Relaxed structures from a DFT study of Fe on Zn's site in ZnInGaO4 (R3m)

They can include metastable forms and reference structures, such as a clean host or a free molecule. Learned potentials proposed many of the starting structures, and made any amorphous part.

A periodic cell (FeGa9In9O36Zn8, atomic moments summing to 1.9 μB), relaxed in r2SCAN with forces of up to 0.11 eV/Å left:
63
Lattice="-4.966 -8.6013 0 4.966 -8.6013 0 -1.6553 -4.7785 8.5883" pbc="T T T"
Fe 0.01 -17.204 0.156
O -0.008 -15.224 0.547
O -3.246 -9.594 0.544
O 3.249 -9.58 0.536
O 1.647 -6.684 0.545
O -1.654 -12.417 0.554
O 1.645 -12.419 0.554
O -0.005 -9.562 0.554
O -1.65 -6.69 0.557
O 0.002 -3.83 0.557
O 0.005 -17.202 2.283
Ga 0.001 -15.263 2.515
O -1.667 -14.332 2.518
O 1.667 -14.328 2.502
Ga -1.656 -12.422 2.513
Ga 1.659 -12.423 2.532
O -3.32 -11.48 2.53
O 0.007 -11.472 2.523
O 3.312 -11.477 2.497
Ga -3.289 -9.57 2.508
Ga 0 -9.556 2.513
Ga 3.292 -9.569 2.508
O -1.649 -8.588 2.53
O 1.651 -8.593 2.516
Ga -1.651 -6.681 2.537
Ga 1.647 -6.684 2.521
O -0.002 -5.733 2.512
Ga -0.006 -3.831 2.536
O -1.623 -18.153 4.449
O -3.344 -9.539 4.446
O -3.325 -15.284 4.474
O 0.01 -15.322 4.451
O -4.991 -12.435 4.497
O -1.654 -12.42 4.462
O 1.673 -12.434 4.495
O -0.001 -9.561 4.463
O -1.659 -6.666 4.497
In -1.662 -14.336 5.514
In -3.316 -11.469 5.522
In -0.004 -11.467 5.53
In -1.658 -8.598 5.523
In 1.654 -8.597 5.514
In -0.003 -17.202 5.572
In 1.662 -14.333 5.594
In 3.311 -11.48 5.596
In -0.01 -5.731 5.603
O -1.665 -16.241 6.595
O -3.301 -13.369 6.6
O -0.019 -13.382 6.591
O -4.959 -10.51 6.611
O -1.669 -10.505 6.586
O 1.649 -10.496 6.593
O -3.31 -7.657 6.611
O -0.003 -7.662 6.601
O -1.665 -4.781 6.728
Zn -1.656 -16.247 8.563
Zn -3.296 -13.367 8.561
Zn -0.022 -13.371 8.562
Zn -4.953 -10.503 8.586
Zn -1.663 -10.51 8.557
Zn 1.639 -10.498 8.565
Zn -3.313 -7.661 8.586
Zn -0.005 -7.665 8.563

A periodic cell (FeGa9In9O36Zn8, charge +2, atomic moments summing to 3.9 μB), relaxed in r2SCAN with forces of up to 0.23 eV/Å left:
63
Lattice="-4.966 -8.6013 0 4.966 -8.6013 0 -1.6553 -4.7785 8.5883" pbc="T T T"
Zn -3.271 -5.711 0.006
Zn -1.656 -2.914 0.008
Fe -0.002 -17.201 0.161
O -0.007 -15.347 0.475
O -3.357 -9.53 0.497
O 3.355 -9.523 0.475
O 1.641 -6.681 0.539
O -1.657 -12.405 0.556
O 1.637 -12.414 0.56
O -0.017 -9.567 0.555
O -1.644 -6.686 0.56
O 0.003 -3.835 0.561
O 0.001 -17.203 2.228
O -1.632 -14.343 2.438
O 1.673 -8.617 2.437
O 1.64 -14.341 2.452
Ga -1.65 -12.421 2.517
Ga 1.656 -12.424 2.538
O -3.321 -11.458 2.495
O 3.308 -11.452 2.452
Ga 0.001 -9.562 2.517
O -1.67 -8.597 2.493
Ga -1.65 -6.677 2.534
Ga 1.658 -6.691 2.505
O 0.003 -5.735 2.541
Ga -0.007 -3.833 2.535
Ga 0 -15.261 2.557
O 0.014 -11.476 2.558
Ga -3.281 -9.574 2.564
Ga 3.284 -9.572 2.557
O -3.284 -15.307 4.446
O -1.606 -18.133 4.457
O 0.004 -15.349 4.457
O 1.724 -12.465 4.517
O -5.021 -12.435 4.515
O -1.671 -12.443 4.459
O -3.365 -9.525 4.467
O 0.007 -9.533 4.459
O -1.675 -6.636 4.514
In -1.663 -14.34 5.54
In -3.316 -11.472 5.542
In -0.004 -11.466 5.507
In -1.655 -8.593 5.544
In 1.656 -8.592 5.54
In 0.034 -5.754 5.531
In -0.005 -17.201 5.633
In 1.63 -14.354 5.584
In 3.313 -11.437 5.584
O -1.668 -16.238 6.607
O -3.327 -13.383 6.6
O -0.005 -13.383 6.593
O -4.97 -10.524 6.631
O -1.664 -10.507 6.573
O 1.655 -10.507 6.592
O -3.304 -7.637 6.632
O -0.004 -7.629 6.6
O -1.656 -4.78 6.934
Zn -1.66 -10.51 8.542
Zn -1.661 -16.245 8.567
Zn -3.283 -13.351 8.558
Zn -0.052 -13.355 8.563
Zn 1.608 -10.481 8.562
Zn -0.011 -7.684 8.559

A periodic cell (FeGa9In9O36Zn8, charge +4, atomic moments summing to 1.9 μB), relaxed in r2SCAN with forces of up to 0.40 eV/Å left:
63
Lattice="-4.966 -8.6013 0 4.966 -8.6013 0 -1.6553 -4.7785 8.5883" pbc="T T T"
Zn -0.008 -11.465 0.003
Fe 0.002 -17.203 0.07
Zn -3.232 -5.712 0.056
Zn -1.637 -2.948 0.058
O -0.025 -15.51 0.32
O 3.487 -9.423 0.313
O -3.489 -9.449 0.355
O -1.664 -12.403 0.549
O -0.027 -9.561 0.549
O 1.622 -6.673 0.548
O 1.635 -12.414 0.565
O -1.613 -6.694 0.562
O 0.023 -3.86 0.562
O -0.002 -17.203 2.26
O -1.576 -14.374 2.342
O 1.728 -8.652 2.34
O 1.592 -14.382 2.355
O -3.316 -11.393 2.407
O 3.319 -11.388 2.352
O -1.722 -8.632 2.413
Ga -1.648 -12.423 2.513
Ga 1.652 -12.422 2.533
Ga 0.002 -9.564 2.514
Ga -1.653 -6.698 2.53
Ga 1.678 -6.704 2.503
Ga 0.008 -3.82 2.529
O 0.011 -11.473 2.575
O 0.008 -5.739 2.599
Ga -0.003 -15.3 2.7
Ga -3.316 -9.553 2.707
Ga 3.315 -9.55 2.704
O -3.234 -15.337 4.425
O -1.707 -12.468 4.441
O 0.013 -9.49 4.444
O -1.602 -18.131 4.548
O 0.005 -15.355 4.546
O 1.753 -12.48 4.488
O -5.02 -12.39 4.494
O -1.712 -6.658 4.496
O -3.38 -9.517 4.563
In -0.007 -11.465 5.448
In 0.052 -5.764 5.412
In 1.624 -14.353 5.613
In -1.668 -14.337 5.589
In -3.319 -11.478 5.59
In 3.311 -11.433 5.612
In -1.65 -8.586 5.592
In 1.651 -8.588 5.595
In -0.007 -17.198 5.749
O -1.685 -16.227 6.648
O -3.363 -13.402 6.602
O 0 -13.354 6.606
O -1.642 -10.519 6.564
O 1.634 -10.527 6.607
O -0.007 -7.586 6.607
O -4.979 -10.548 6.7
O -3.288 -7.614 6.702
O -1.642 -4.787 6.888
Zn -3.265 -13.338 8.548
Zn -1.656 -10.514 8.517
Zn -0.096 -13.319 8.56
Zn 1.553 -10.464 8.56
Zn -0.013 -7.706 8.555

A periodic cell (FeGa9In9O36Zn8, charge -2), relaxed in r2SCAN with forces of up to 0.19 eV/Å left:
63
Lattice="-4.966 -8.6013 0 4.966 -8.6013 0 -1.6553 -4.7785 8.5883" pbc="T T T"
Zn 1.636 -14.337 0.009
Zn 3.331 -11.43 0.007
Fe -4.873 -8.608 0.231
O -0.076 -15.249 0.514
O 1.665 -12.406 0.538
O -3.208 -9.649 0.522
O 0.025 -9.555 0.546
O 3.311 -9.497 0.513
O -1.664 -6.695 0.545
O 1.636 -6.668 0.54
O 0.003 -3.825 0.55
O -1.636 -12.422 0.551
O 0.064 -17.198 2.255
Ga -0.001 -15.263 2.511
O -1.664 -14.331 2.524
O 1.655 -14.322 2.457
Ga -1.642 -12.423 2.513
Ga 1.67 -12.413 2.525
O -3.311 -11.493 2.524
O 0.016 -11.466 2.509
O 3.317 -11.449 2.468
Ga -3.256 -9.589 2.511
Ga 0.017 -9.552 2.509
Ga 3.325 -9.54 2.501
O -1.635 -8.585 2.505
O 1.668 -8.585 2.505
Ga -1.656 -6.674 2.533
Ga 1.646 -6.674 2.517
O -0.008 -5.727 2.487
Ga -0.008 -3.825 2.534
O -1.591 -18.146 4.443
O -3.334 -9.535 4.447
O -3.325 -15.273 4.47
O 0.038 -15.32 4.453
O -4.989 -12.434 4.494
O -1.643 -12.414 4.462
O 1.695 -12.436 4.489
O 0.007 -9.552 4.454
O -1.656 -6.653 4.492
In -1.643 -14.334 5.51
In -3.308 -11.464 5.527
In 0.007 -11.46 5.53
In -1.651 -8.593 5.524
In 1.674 -8.592 5.501
In 0.016 -17.195 5.598
In 1.693 -14.315 5.639
In 3.324 -11.481 5.622
In -0.003 -5.724 5.629
O -1.656 -16.234 6.595
O -3.276 -13.366 6.598
O -0.01 -13.37 6.591
O -4.943 -10.505 6.628
O -1.659 -10.501 6.585
O 1.651 -10.483 6.578
O -3.29 -7.65 6.628
O 0.014 -7.674 6.589
O -1.612 -4.772 6.788
Zn 1.615 -10.493 8.539
Zn 0.007 -7.706 8.542
Zn -1.645 -16.242 8.561
Zn -3.273 -13.372 8.555
Zn 0.008 -13.349 8.557
Zn -1.68 -10.506 8.553

A periodic cell (FeGa9In9O36Zn8, charge -2, atomic moments summing to 3.9 μB), relaxed in r2SCAN:
63
Lattice="-4.966 -8.6013 0 4.966 -8.6013 0 -1.6553 -4.7785 8.5883" pbc="T T T"
Zn 1.644 -14.34 0.002
Zn 3.309 -11.457 0.002
Fe -4.916 -8.622 0.079
O -1.656 -12.429 0.549
O 1.654 -12.424 0.546
O -3.254 -9.594 0.53
O 0.004 -9.557 0.549
O -1.662 -6.695 0.549
O 1.646 -6.688 0.546
O -0.001 -3.821 0.548
O -0.032 -15.261 0.552
O 3.275 -9.545 0.553
O 0.009 -17.204 2.419
Ga -0.004 -15.28 2.527
O -1.665 -14.332 2.517
O 1.654 -14.332 2.488
Ga -1.656 -12.423 2.52
Ga 1.655 -12.422 2.522
O -3.313 -11.469 2.505
O -0.001 -11.468 2.494
O 3.308 -11.467 2.489
Ga -3.3 -9.564 2.525
Ga -0.001 -9.556 2.519
Ga 3.303 -9.556 2.525
O -1.657 -8.599 2.504
O 1.648 -8.595 2.517
Ga -1.659 -6.689 2.524
Ga 1.649 -6.686 2.52
O -0.006 -5.731 2.491
Ga -0.003 -3.821 2.524
O -1.637 -18.155 4.47
O -3.322 -15.285 4.472
O 0.006 -15.307 4.471
O -4.972 -12.422 4.474
O -1.656 -12.416 4.471
O 1.657 -12.425 4.475
O -0.008 -9.559 4.469
O -3.329 -9.547 4.472
O -1.659 -6.685 4.474
In -1.659 -14.336 5.534
In -3.315 -11.465 5.548
In -0.004 -11.464 5.549
In -1.661 -8.6 5.548
In 1.654 -8.598 5.532
In -0.003 -17.199 5.585
In 1.66 -14.333 5.57
In 3.31 -11.472 5.568
In -0.005 -5.73 5.559
O -1.668 -16.24 6.614
O -3.307 -13.375 6.602
O -0.011 -13.378 6.6
O -4.967 -10.514 6.624
O -1.663 -10.508 6.612
O 1.649 -10.503 6.6
O -0.003 -7.65 6.601
O -3.309 -7.644 6.625
O -1.651 -4.779 6.632
Zn -1.657 -16.249 8.58
Zn -3.287 -13.372 8.56
Zn -0.011 -13.373 8.562
Zn -1.668 -10.511 8.577
Zn 1.637 -10.507 8.561
Zn 0.001 -7.675 8.559

A periodic cell (FeGa9In9O36Zn8, charge +1, atomic moments summing to 4.8 μB), relaxed in r2SCAN with forces of up to 0.14 eV/Å left:
63
Lattice="-4.966 -8.6013 0 4.966 -8.6013 0 -1.6553 -4.7785 8.5883" pbc="T T T"
Fe 0 -17.203 0.039
Zn -3.293 -5.723 0.006
Zn -1.657 -2.889 0.005
O -0.01 -15.343 0.517
O -3.353 -9.532 0.523
O 3.35 -9.523 0.516
O 1.65 -6.688 0.548
O -1.66 -12.418 0.553
O 1.646 -12.42 0.555
O -0.009 -9.558 0.553
O -1.652 -6.692 0.553
O 0.002 -3.826 0.553
O 0.002 -17.203 2.416
O -1.639 -14.34 2.47
O 1.641 -14.342 2.472
Ga -1.652 -12.421 2.522
Ga 1.655 -12.423 2.526
O -3.311 -11.454 2.49
O 0.005 -11.47 2.518
O 3.31 -11.451 2.471
Ga 0 -9.56 2.523
O -1.667 -8.608 2.491
O 1.667 -8.612 2.47
Ga -1.655 -6.689 2.522
Ga 1.659 -6.691 2.513
O 0.001 -5.734 2.513
Ga 0 -3.822 2.522
Ga -0.003 -15.288 2.557
Ga -3.307 -9.558 2.563
Ga 3.306 -9.555 2.557
O -1.637 -18.146 4.483
O -3.298 -15.299 4.458
O -0.001 -15.314 4.483
O -4.987 -12.422 4.479
O -1.664 -12.434 4.469
O 1.684 -12.44 4.483
O -3.334 -9.544 4.491
O 0.004 -9.545 4.47
O -1.668 -6.673 4.48
In -1.661 -14.337 5.547
In -3.315 -11.469 5.549
In -0.004 -11.467 5.528
In -1.656 -8.596 5.549
In 1.654 -8.595 5.548
In 0.009 -5.739 5.516
In -0.004 -17.2 5.6
In 1.645 -14.341 5.551
In 3.312 -11.456 5.551
O -1.667 -16.24 6.617
O -3.327 -13.383 6.603
O 0 -13.378 6.604
O -4.973 -10.522 6.629
O -1.658 -10.51 6.597
O 1.654 -10.514 6.604
O -3.306 -7.633 6.628
O -0.005 -7.628 6.604
O -1.653 -4.779 6.708
Zn -1.661 -16.245 8.581
Zn -3.295 -13.368 8.566
Zn -0.03 -13.368 8.57
Zn -1.657 -10.513 8.566
Zn 1.629 -10.495 8.571
Zn -0.004 -7.667 8.567

A periodic cell (FeGa9In9O36Zn8, charge +3, atomic moments summing to 2.9 μB), relaxed in r2SCAN with forces of up to 0.33 eV/Å left:
63
Lattice="-4.966 -8.6013 0 4.966 -8.6013 0 -1.6553 -4.7785 8.5883" pbc="T T T"
Zn -3.264 -5.719 0.041
Zn -1.643 -2.914 0.044
Fe -4.931 -8.617 0.135
O -0.08 -15.455 0.417
O -3.398 -9.512 0.411
O 3.419 -9.401 0.414
O 1.619 -6.67 0.546
O -1.649 -12.422 0.553
O 1.636 -12.412 0.556
O -0.001 -9.564 0.552
O -1.639 -6.698 0.559
O 0.014 -3.838 0.56
O 0.032 -17.22 2.25
O -1.616 -14.36 2.412
O 1.601 -14.365 2.379
O -3.314 -11.431 2.445
O 3.31 -11.404 2.378
O -1.691 -8.619 2.446
O 1.698 -8.625 2.409
Ga -1.646 -12.428 2.516
Ga 1.652 -12.421 2.525
Ga 0.007 -9.562 2.516
Ga -1.659 -6.69 2.53
Ga 1.653 -6.689 2.503
Ga -0.002 -3.821 2.531
Ga -0.014 -15.294 2.622
O 0.011 -11.474 2.567
Ga -3.283 -9.575 2.646
Ga 3.308 -9.543 2.626
O -0.01 -5.73 2.562
O -3.275 -15.313 4.436
O -1.693 -12.45 4.45
O -1.597 -18.131 4.499
O 0.008 -15.357 4.496
O 1.746 -12.477 4.49
O -5.024 -12.407 4.502
O -3.367 -9.525 4.523
O 0.003 -9.512 4.451
O -1.699 -6.648 4.502
In -0.011 -11.463 5.471
In 0.036 -5.755 5.487
In 1.628 -14.352 5.6
In -1.666 -14.338 5.553
In -3.319 -11.475 5.576
In 3.312 -11.435 5.6
In -1.655 -8.59 5.578
In 1.652 -8.589 5.556
In -0.002 -17.2 5.698
O -1.679 -16.231 6.621
O -3.339 -13.393 6.6
O -0.001 -13.365 6.587
O -1.655 -10.512 6.575
O 1.641 -10.518 6.586
O -0.004 -7.614 6.602
O -4.982 -10.538 6.676
O -3.297 -7.616 6.678
O -1.623 -4.796 6.926
Zn -3.254 -13.352 8.55
Zn -1.67 -10.507 8.536
Zn 1.574 -10.486 8.55
Zn -1.663 -16.243 8.573
Zn -0.063 -13.324 8.551
Zn 0.004 -7.715 8.553

A periodic cell (FeGa9In9O36Zn8, charge +3, net moment 3 μB), relaxed in HSE06 with forces of up to 0.28 eV/Å left:
63
Lattice="-4.966 -8.6013 0 4.966 -8.6013 0 -1.6553 -4.7785 8.5883" pbc="T T T"
Zn -3.243 -5.714 0.019
Zn -1.634 -2.938 0.02
Fe -4.922 -8.615 0.131
O -0.084 -15.485 0.4
O -3.419 -9.509 0.416
O 3.454 -9.388 0.396
O -1.656 -12.422 0.561
O 1.646 -12.417 0.559
O -0.002 -9.557 0.559
O -1.642 -6.701 0.567
O 1.622 -6.671 0.552
O 0.015 -3.837 0.568
O 0.021 -17.211 2.245
O -1.61 -14.361 2.425
O 1.592 -14.367 2.393
O 3.309 -11.395 2.393
O 1.706 -8.631 2.418
Ga -1.646 -12.426 2.521
Ga 1.652 -12.42 2.526
O -3.319 -11.43 2.476
Ga 0.007 -9.564 2.52
O -1.696 -8.617 2.472
Ga -1.663 -6.689 2.532
Ga 1.659 -6.692 2.502
Ga -0.005 -3.82 2.534
Ga -0.016 -15.287 2.646
O 0.015 -11.476 2.559
O -0.009 -5.732 2.559
Ga -3.288 -9.573 2.662
Ga 3.305 -9.544 2.651
O -3.274 -15.314 4.434
O -1.598 -18.131 4.508
O 0.006 -15.353 4.505
O 1.744 -12.474 4.497
O -5.032 -12.42 4.512
O -1.683 -12.445 4.454
O -3.368 -9.526 4.529
O 0.005 -9.521 4.453
O -1.693 -6.636 4.511
In -1.666 -14.337 5.548
In -0.011 -11.463 5.476
In 1.651 -8.589 5.549
In 0.047 -5.763 5.476
In 1.624 -14.353 5.585
In -3.319 -11.477 5.565
In 3.31 -11.432 5.586
In -1.653 -8.59 5.565
In -0.001 -17.199 5.691
O -1.679 -16.232 6.614
O -3.335 -13.393 6.585
O -0.002 -13.367 6.574
O -1.659 -10.51 6.57
O 1.641 -10.515 6.572
O -0.002 -7.62 6.583
O -4.981 -10.536 6.654
O -3.296 -7.618 6.655
O -1.627 -4.789 6.971
Zn -3.256 -13.35 8.543
Zn -0.076 -13.312 8.539
Zn -1.671 -10.509 8.541
Zn 1.558 -10.478 8.538
Zn -0.001 -7.717 8.543
Zn -1.666 -16.241 8.574

A periodic cell (FeGa9In9O36Zn8, charge +1, net moment 5 μB), relaxed in HSE06:
63
Lattice="-4.966 -8.6013 0 4.966 -8.6013 0 -1.6553 -4.7785 8.5883" pbc="T T T"
Fe 0.001 -17.204 0.035
O -0.006 -15.352 0.515
O -3.36 -9.529 0.522
O 3.359 -9.522 0.515
O -1.659 -12.419 0.558
O 1.648 -12.421 0.558
O -0.007 -9.557 0.558
O -1.654 -6.692 0.56
O 1.65 -6.688 0.553
O 0.001 -3.824 0.56
O 0.002 -17.204 2.416
O -1.638 -14.341 2.477
O 1.64 -14.341 2.479
Ga -1.653 -12.423 2.526
Ga 1.654 -12.423 2.529
O -3.312 -11.455 2.498
O 0.005 -11.471 2.524
O 3.308 -11.452 2.479
Ga 0 -9.56 2.526
O -1.668 -8.607 2.499
O 1.669 -8.613 2.478
Ga -1.656 -6.688 2.527
Ga 1.659 -6.692 2.517
O 0.001 -5.734 2.522
Ga -0.002 -3.822 2.527
Ga -0.002 -15.286 2.558
Ga -3.305 -9.56 2.564
Ga 3.305 -9.558 2.558
O -1.639 -18.148 4.481
O -3.3 -15.298 4.463
O -0.001 -15.311 4.481
O -4.988 -12.424 4.487
O -1.664 -12.431 4.472
O 1.682 -12.44 4.488
O -3.331 -9.546 4.489
O 0.001 -9.547 4.472
O -1.667 -6.671 4.487
In -1.66 -14.336 5.544
In -3.315 -11.469 5.548
In -0.003 -11.466 5.529
In -1.657 -8.597 5.548
In 1.654 -8.596 5.544
In 0.009 -5.739 5.524
In -0.004 -17.2 5.589
In 1.644 -14.34 5.553
In 3.31 -11.456 5.554
O -1.665 -16.24 6.603
O -3.323 -13.381 6.594
O -0.002 -13.377 6.593
O -4.973 -10.518 6.612
O -1.659 -10.51 6.59
O 1.652 -10.511 6.593
O -3.309 -7.636 6.612
O -0.004 -7.633 6.594
O -1.655 -4.778 6.703
Zn -1.661 -16.244 8.575
Zn -3.294 -13.368 8.565
Zn -0.027 -13.367 8.567
Zn -4.948 -10.501 8.584
Zn -1.659 -10.512 8.567
Zn 1.63 -10.497 8.567
Zn -3.312 -7.668 8.584
Zn -0.003 -7.667 8.565

A periodic cell (FeGa9In9O36Zn8, net moment 2 μB), relaxed in HSE06:
63
Lattice="-4.966 -8.6013 0 4.966 -8.6013 0 -1.6553 -4.7785 8.5883" pbc="T T T"
Fe -4.948 -8.613 0.141
O -0.013 -15.225 0.553
O -1.655 -12.423 0.562
O 1.647 -12.421 0.557
O -3.239 -9.599 0.552
O -0.002 -9.56 0.562
O 3.246 -9.58 0.553
O -1.656 -6.69 0.559
O 1.646 -6.686 0.552
O -0.001 -3.824 0.559
O 0.005 -17.206 2.307
Ga 0.001 -15.269 2.511
O -1.666 -14.334 2.527
O 1.665 -14.331 2.509
Ga -1.655 -12.425 2.519
Ga 1.658 -12.426 2.53
O -3.316 -11.481 2.534
O 0.006 -11.472 2.526
O 3.311 -11.478 2.508
Ga -3.288 -9.57 2.509
Ga 0.001 -9.556 2.52
Ga 3.291 -9.568 2.512
O -1.647 -8.59 2.535
O 1.649 -8.592 2.527
Ga -1.653 -6.683 2.535
Ga 1.647 -6.685 2.526
O -0.003 -5.732 2.514
Ga -0.005 -3.828 2.535
O -3.339 -9.542 4.448
O -1.629 -18.152 4.453
O -3.324 -15.284 4.481
O 0.009 -15.317 4.451
O -4.985 -12.433 4.496
O -1.654 -12.42 4.471
O 1.669 -12.431 4.494
O -0.003 -9.56 4.472
O -1.657 -6.669 4.496
In -1.659 -14.338 5.515
In -3.316 -11.466 5.522
In -0.003 -11.466 5.531
In -1.66 -8.597 5.522
In 1.655 -8.596 5.516
In -0.004 -17.2 5.56
In 1.663 -14.33 5.583
In 3.311 -11.477 5.582
In -0.011 -5.727 5.592
O -1.662 -16.242 6.59
O -3.302 -13.369 6.59
O -0.016 -13.381 6.583
O -4.961 -10.506 6.597
O -1.669 -10.504 6.582
O 1.649 -10.497 6.584
O -3.314 -7.652 6.597
O -0.004 -7.657 6.591
O -1.661 -4.773 6.695
Zn -1.658 -16.246 8.569
Zn -3.294 -13.369 8.561
Zn -0.016 -13.374 8.563
Zn -4.963 -10.506 8.578
Zn -1.665 -10.508 8.562
Zn 1.641 -10.503 8.562
Zn -3.316 -7.652 8.578
Zn -0.002 -7.666 8.561

A periodic cell (FeGa9In9O36Zn8, net moment 4 μB), relaxed in HSE06 with forces of up to 0.13 eV/Å left:
63
Lattice="-4.966 -8.6013 0 4.966 -8.6013 0 -1.6553 -4.7785 8.5883" pbc="T T T"
Fe -4.936 -8.619 0.088
O -0.023 -15.239 0.572
O -1.656 -12.424 0.562
O 1.649 -12.421 0.554
O -3.25 -9.592 0.552
O -0.001 -9.558 0.562
O 3.253 -9.564 0.572
O -1.663 -6.691 0.555
O 1.646 -6.685 0.554
O -0.004 -3.817 0.555
O 0.006 -17.206 2.417
Ga -0.004 -15.277 2.53
O -1.667 -14.332 2.533
O 1.661 -14.333 2.512
Ga -1.656 -12.424 2.522
Ga 1.656 -12.424 2.524
O -3.312 -11.474 2.525
O 0.003 -11.47 2.515
O 3.311 -11.474 2.511
Ga -3.296 -9.565 2.526
Ga -0.001 -9.556 2.523
Ga 3.296 -9.561 2.53
O -1.651 -8.597 2.525
O 1.647 -8.593 2.533
Ga -1.656 -6.689 2.527
Ga 1.649 -6.686 2.526
O -0.003 -5.732 2.507
Ga -0.001 -3.823 2.527
O -1.64 -18.157 4.47
O -3.318 -15.287 4.481
O 0.006 -15.306 4.47
O -4.965 -12.423 4.478
O -1.653 -12.42 4.475
O 1.654 -12.423 4.479
O -0.002 -9.562 4.475
O -3.327 -9.548 4.469
O -1.656 -6.691 4.478
In -1.657 -14.333 5.527
In -3.312 -11.468 5.531
In -0.003 -11.467 5.536
In -1.657 -8.6 5.531
In 1.652 -8.6 5.527
In -0.002 -17.201 5.563
In 1.666 -14.33 5.552
In 3.311 -11.48 5.552
In -0.008 -5.73 5.551
O -1.663 -16.241 6.593
O -3.309 -13.374 6.59
O -0.006 -13.38 6.587
O -4.969 -10.512 6.598
O -1.665 -10.506 6.59
O 1.654 -10.506 6.587
O -3.312 -7.642 6.598
O -0.003 -7.649 6.59
O -1.651 -4.781 6.606
Zn -0.009 -19.109 8.577
Zn -1.659 -16.245 8.571
Zn 1.646 -16.242 8.577
Zn -3.291 -13.372 8.559
Zn -0.017 -13.373 8.563
Zn -1.668 -10.506 8.568
Zn 1.64 -10.503 8.563
Zn 0.003 -7.668 8.559

A periodic cell (FeGa9In9O36Zn8, charge +4, net moment 2 μB), relaxed in DD-RSH-CAM:
63
Lattice="-4.966 -8.6013 0 4.966 -8.6013 0 -1.6553 -4.7785 8.5883" pbc="T T T"
Zn -0.025 -11.454 0.053
Zn -3.178 -5.674 0.051
Zn -1.641 -3.013 0.052
O -0.031 -15.309 0.18
O -3.325 -9.548 0.182
O 3.309 -9.522 0.178
O -1.677 -12.429 0.599
O 1.644 -12.419 0.605
O -0.008 -9.537 0.599
O -1.612 -6.69 0.597
O 1.632 -6.677 0.578
O 0.021 -3.862 0.597
O 0.007 -17.207 2.217
O -1.542 -14.412 2.393
O 1.572 -14.408 2.413
O -3.326 -11.35 2.437
O 3.332 -11.36 2.412
O 1.779 -8.661 2.393
O -1.766 -8.647 2.439
Ga -1.646 -12.423 2.527
Ga 1.64 -12.415 2.536
O 0 -11.468 2.534
Ga 0.004 -9.565 2.527
Ga -1.658 -6.709 2.542
Ga 1.695 -6.713 2.514
Ga 0.015 -3.811 2.542
O 0.015 -5.743 2.597
Ga 0.005 -15.307 2.827
Ga 3.327 -9.554 2.828
Ga -3.317 -9.554 2.852
O -3.243 -15.33 4.438
O -1.708 -12.459 4.436
O 0.004 -9.493 4.436
O 1.714 -12.458 4.451
O -4.991 -12.38 4.478
O -1.706 -6.69 4.478
O -1.576 -18.115 4.625
O 0.002 -15.382 4.625
O -3.396 -9.508 4.653
In -0.018 -11.458 5.442
In 0.031 -5.752 5.38
In -1.681 -14.338 5.589
In 1.647 -14.337 5.569
In -3.32 -11.487 5.6
In 3.308 -11.46 5.569
In -1.644 -8.583 5.601
In 1.645 -8.578 5.59
In -0.012 -17.196 5.845
O -3.354 -13.398 6.575
O -0.011 -13.346 6.55
O -1.643 -10.519 6.569
O 1.621 -10.52 6.551
O -0.005 -7.597 6.577
O -1.705 -16.217 6.679
O -4.986 -10.568 6.693
O -3.273 -7.599 6.693
O -1.648 -4.782 6.667
Zn -3.182 -13.302 8.526
Zn -0.154 -13.284 8.506
Zn 1.495 -10.428 8.506
Zn -0.003 -7.796 8.528
Fe -1.654 -4.78 8.503
Zn -1.65 -10.517 8.553

A periodic cell (FeGa9In9O36Zn8, charge +3, net moment 3 μB), relaxed in DD-RSH-CAM with forces of up to 0.17 eV/Å left:
63
Lattice="-4.966 -8.6013 0 4.966 -8.6013 0 -1.6553 -4.7785 8.5883" pbc="T T T"
Zn -3.169 -5.679 0.004
Zn -1.633 -3.016 0.005
Zn -0.013 -11.461 0.051
O -0.002 -15.318 0.17
O 3.332 -9.542 0.168
O -1.683 -12.407 0.582
O 1.664 -12.43 0.6
O -3.344 -9.538 0.556
O -0.029 -9.542 0.582
O -1.624 -6.7 0.59
O 1.618 -6.669 0.574
O 0.023 -3.847 0.59
O -0.107 -17.142 2.251
O -1.567 -14.393 2.393
O 1.559 -14.41 2.422
O 3.327 -11.349 2.424
O 1.75 -8.649 2.394
Ga -1.645 -12.435 2.526
Ga 1.649 -12.42 2.539
O -3.307 -11.453 2.527
O 0.007 -11.472 2.512
Ga 0.014 -9.56 2.527
O -1.667 -8.613 2.528
Ga -1.655 -6.702 2.538
Ga 1.677 -6.703 2.517
Ga 0.011 -3.817 2.539
Ga -3.29 -9.569 2.575
O 0.008 -5.739 2.574
Ga -0.022 -15.298 2.827
Ga 3.305 -9.536 2.829
O -3.248 -15.328 4.446
O -1.659 -12.473 4.452
O 1.714 -12.459 4.464
O -5.015 -12.403 4.483
O -3.405 -9.503 4.471
O 0.041 -9.529 4.453
O -1.698 -6.657 4.482
O -1.615 -18.121 4.631
O -0.012 -15.346 4.629
In 0.029 -5.75 5.432
In -3.315 -11.469 5.499
In -0.007 -11.464 5.473
In -1.658 -8.596 5.499
In -1.685 -14.33 5.622
In 1.66 -14.337 5.595
In 3.315 -11.472 5.596
In 1.636 -8.578 5.623
In 0.012 -17.209 5.752
O -1.668 -10.504 6.532
O -3.353 -13.375 6.574
O 0.006 -13.351 6.581
O -4.947 -10.55 6.643
O 1.633 -10.532 6.581
O -3.268 -7.64 6.645
O -0.025 -7.609 6.575
O -1.68 -16.232 6.669
O -1.623 -4.795 6.707
Zn -3.29 -13.362 8.548
Zn -0.162 -13.288 8.53
Zn -1.666 -10.507 8.529
Zn 1.493 -10.418 8.53
Zn -0.006 -7.674 8.548
Fe -6.532 -13.431 8.579
